First-principles data

BaTiS3 (barium titanium trisulfide) (Cc), gap: own, wavelength: 589, thickness: 500 / r2SCAN with independent particles and r2SCANh's gap, at long wavelengths / index of refraction n(λ → ∞) at the independent-particle level 2.82 / static birefringence Δn (IPA) 0.346 [observed: BaTiS3 (P63/mmc): refractive index 2.61 (in the basal plane, polarised FTIR with ellipsometry); BaTiS3 (P63cm): size of the birefringence 0.8 (at 4000 nm, polarised FTIR reflectance with ellipsometry)]
GaTiO3 (Pbam) / r2SCAN+U / largest atomic magnetic moment 0.76 Bohr magnetons / magnetization 0.00 T / FM stabilisation energy against the most favourable competing order -100 meV per magnetic atom
Pr2Cd3Sb4 (Pc) / r2SCAN+rVV10 (remark: 4f moments left out) / total magnetic moment per atom 0.0 Bohr magnetons per atom
CoNi4GaTe2 (R-3m) / r²SCAN / largest atomic magnetic moment 1.54 Bohr magnetons / magnetization 0.00 T / spin polarization ratio at the Fermi energy (absolute value) 0.00 % / FM stabilisation energy against the most favourable competing order -12.4 meV per magnetic atom